First-principles data

When TiZrSn<sub>2</sub>Bi<sub>2</sub> (#99) is calculated with PBEsol+DMFT, the largest lasting moment of a d shell in the paramagnet is 0.158 μB, the largest instantaneous moment of a d shell is 1.682 μB and the mass enhancement of the quasiparticles is 1.090.
We ran DFT (LDA) on Ti<sub>2</sub>AlN (#166) (remark: doubtful: it includes the strain energy of another functional's geometry) and found that its formation energy is -1.47 eV per atom.
We ran PET-OMat-S (machine-learned potential) on TiRh<sub>2</sub>Al<sub>3</sub> (#123) (+1.5% biaxial strain in the (001) plane) and found that its energy relative to the unstrained cell is 4.456 meV/atom and its mean in-plane stress, positive in tension is 3.226 GPa.
When HfZrSbP (R3m) is calculated with PET-OMat-S (machine-learned potential), the lowest optical phonon at the zone centre (negative if imaginary) is 127.1 cm⁻¹.
We ran DFT-r2SCAN on Hg<sub>7</sub>S<sub>2</sub>Se<sub>2</sub>Te<sub>3</sub> (#12) and found that its mean distance from the Hg site to its 6 nearest neighbours is 2.930 Å.
We ran PET-MAD-S 1.6 (machine-learned potential) on TaTiGe (Fmmm) and found that its shear modulus (Hill average) is 86.71 GPa, its Young's modulus (Hill average) is 219.2 GPa, its Poisson's ratio (Hill average) is 0.264, its longitudinal speed of sound in a polycrystal is 5.155 km/s, its transverse speed of sound in a polycrystal is 2.920 km/s and its elastic Debye temperature is 380.4 K.
We ran DFT-r2SCAN on MgCaO2 (R-3m) (-2.4% biaxial strain in the (0001) plane, other dimensions held) (remark: without LO-TO splitting) and found that its highest zone-center phonon frequency is 559 cm⁻¹.
We ran DFT-PBEsol on Ti<sub>2</sub>PtAl<sub>3</sub> (#166) and found that its lowest optical phonon at the zone centre (negative if imaginary) is 91.03 cm⁻¹.
When Fr2AsOCl3F2 (Cm) is calculated with DFT-PBEsol (remark: doubtful: two programs disagree under PBEsol), the mean electron effective mass is 0.82 electron masses.
We ran rVV10 on Ir<sub>10</sub>NiAg (#139) (remark: doubtful: it includes the strain energy of another functional's geometry) and found that its formation energy is 0.16 eV per atom.
When NbAuAl (P-6m2) (on the lattice of HfAuAl) is calculated with DFT-HSE06, the calculated band gap is 0.00 eV.
We ran DFT-r2SCAN on SrCuO<sub>6</sub>I (#149) (-0.75% uniaxial strain along [1-100]) and found that its lowest optical phonon at the zone centre (negative if imaginary) is 122.7 cm⁻¹.
We ran DFT-PBEsol on CsKNa<sub>2</sub>Se<sub>2</sub> (#99) and found that its formation energy is -1.09 eV per atom.
When MoPtNi<sub>2</sub> (#139) is calculated with HSE12s, the density of states within about 0.2 eV of the Fermi level is 0.554 states/eV per atom and the mean Fermi velocity is 4.966 10⁵ m/s.
We ran DFT-HSE06 on ScInAlN<sub>3</sub> (#156) (+1% biaxial strain in the (0001) plane) and found that its calculated smallest direct gap is 3.602 eV, its energy relative to the unstrained cell is 3.237 meV/atom and its mean in-plane stress, positive in tension is 5.094 GPa.
We ran BEEF-vdW on MoNiAl<sub>2</sub> (#225) and found that its calculated band gap is 0.00 eV.
We ran rev-vdW-DF2 on Ga<sub>2</sub>Ge<sub>2</sub>O<sub>7</sub> (#227) (remark: doubtful: it includes the strain energy of another functional's geometry) and found that its formation energy is -1.67 eV per atom.
We ran DFT-PBEsol on Tl6AsPO8 (P3) and found that its mean electronic relative permittivity is 4.744, its long-wavelength refractive index (mean over directions) is 2.178 and its birefringence (extraordinary less ordinary index) is 0.055.
When CsTlZrF6 (P312) is calculated with DFT-PBEsol (remark: doubtful), the hole mass (harmonic mean over directions) is 5.748 m_e.
When HfWN (#157) is calculated with DFT-PBEsol, the resistivity at 300 K is 34.6 μΩ cm.
We ran DFT-PBEsol on CsYSSe (R3m) (on the lattice of CsScSSe) and found that its calculated smallest direct gap is 2.067 eV.
When MgO (R3m) is calculated with rigid-ion Morse (force field) (remark: without LO-TO splitting), the highest zone-center phonon frequency is 683 cm⁻¹. Measurements on MgO (rocksalt, Fm-3m) find a highest zone-centre phonon of 401 cm⁻¹ (powder, IR absorption).
When NbIr<sub>3</sub> (#221) is calculated with DFT-r2SCAN, the formation energy is -0.69 eV per atom.
When RbRhS<sub>2</sub> (#164) is calculated with DFT-PBEsol, the lowest optical phonon at the zone centre (negative if imaginary) is 74.12 cm⁻¹.